Simulation summary

Task: estimate the DFT-HSE06 result for Cu6PtO8 in C2/m.
Answer: computed least direct gap 1.39 eV, density 6.35 g/cm³ and energy above competing phases 105 meV/atom

Q: What does DFT-HSE06 give for RaSc2O4 in P21?
A: The computed least direct gap is 5.15 eV, the computed band gap with spin-orbit coupling is 5.10 eV, the density is 4.74 g/cm³ and the energy above competing phases is 101 meV/atom.

Task: estimate the DFT-r2SCAN result for Sr9Bi4O3 in I4mm.
Answer: computed least direct gap 0.88 eV

Task: estimate the DFT-HSE06 result for ReTcTe4 in P-1.
Answer: computed least direct gap 0.72 eV and computed band gap with spin-orbit coupling 0.44 eV

Q: What does DFT-HSE06 give for 2H-gallium(III) antimonide?
A: The computed least direct gap is 0.74 eV and the computed band gap with spin-orbit coupling is 0.48 eV.
Experiment gives GaSb (P63mc) a band gap of 0.84 eV (nanostructure, monochromated valence EELS onset).

Task: estimate the DFT-HSE06 result for Na2ZnGeO4 in I-4.
Answer: computed least direct gap 4.50 eV, density 3.89 g/cm³ and energy above competing phases 12 meV/atom

Task: estimate the DFT-HSE06 result for ordered Ba0.5Ca0.5O2 in P21/c.
Answer: computed least direct gap 4.22 eV and computed band gap with spin-orbit coupling 3.89 eV

Q: What does DFT-HSE06 give for Mn2FeAl4Si2 in I4/mmm?
A: The computed least direct gap is 1.87 eV.

Q: What does r²SCANh give for Mg23GeN16 in P1?
A: The computed least direct gap is 1.95 eV, the computed band gap with spin-orbit coupling is 1.23 eV, the density is 2.90 g/cm³ and the energy above competing phases is 73 meV/atom.

Task: estimate the DFT-HSE06 result for BaAg2O4 in I41/a.
Answer: computed least direct gap 2.51 eV and computed band gap with spin-orbit coupling 2.47 eV

Q: What does DFT-HSE06 give for Ac2S3 in Pnma?
A: The computed least direct gap is 1.96 eV, the computed band gap with spin-orbit coupling is 1.92 eV, the density is 6.59 g/cm³ and the energy above competing phases is 8 meV/atom.
When Ac2S3 (cubic Ce2S3 type, I-43d) is measured, the density is 6.75 g/cm³ (X-ray density from lattice constants, X-ray diffraction).

Task: estimate the DFT-HSE06 result for Bi4GeTe7 in P-3m1.
Answer: computed least direct gap 0.95 eV and computed band gap with spin-orbit coupling 0.00 eV
When Bi4GeTe7 (P-3m1) is measured, the band gap is 0.22 eV (0 K, intrinsic conductivity against temperature) and the band gap is 0.21 eV (electrical resistivity).

Q: What does DFT-HSE06 give for Cs2LiGaAs2 in Ibam?
A: The computed least direct gap is 1.80 eV and the computed band gap with spin-orbit coupling is 1.66 eV.

Q: What does DFT-HSE06 give for WB2S4 in P-6m2?
A: The computed least direct gap is 2.75 eV and the computed band gap with spin-orbit coupling is 2.12 eV.

Task: estimate the DFT-HSE06 result for Al2(B3O7)(OH) in Pnma.
Answer: computed least direct gap 7.26 eV

Q: What does DFT-HSE06 give for ZnMoN2 in P63/mmc?
A: The computed least direct gap is 2.37 eV and the computed band gap with spin-orbit coupling is 0.98 eV.

Q: What does DFT-HSE06 give for Ba3ThS7 in Imm2?
A: The computed least direct gap is 2.92 eV and the computed band gap with spin-orbit coupling is 2.88 eV.

Task: estimate the DFT-HSE06 result for GaCrO3 in C2/m.
Answer: computed least direct gap 4.55 eV

Task: estimate the DFT-HSE06 result for Sr3AsN in Pnma.
Answer: computed least direct gap 1.56 eV and computed band gap with spin-orbit coupling 1.55 eV

Task: estimate the DFT-HSE06 result for InNb3O8 in P-1.
Answer: computed least direct gap 2.24 eV and computed band gap with spin-orbit coupling 1.74 eV

Task: estimate the HSE06+D3 result for silicon monoselenide in P21/c.
Answer: computed least direct gap 1.18 eV, computed band gap with spin-orbit coupling 1.17 eV, density 3.82 g/cm³ and energy above competing phases 44 meV/atom

Q: What does DFT-HSE06 give for Te2S3O13 in C2?
A: The computed least direct gap is 4.59 eV and the computed band gap with spin-orbit coupling is 4.50 eV.

Task: estimate the DFT-HSE06 result for SrTeSe2 in P-421m.
Answer: computed least direct gap 1.89 eV

Q: What does DFT-HSE06 give for Cs2LuF5 in Cmcm?
A: The computed least direct gap is 7.68 eV and the computed band gap with spin-orbit coupling is 7.57 eV.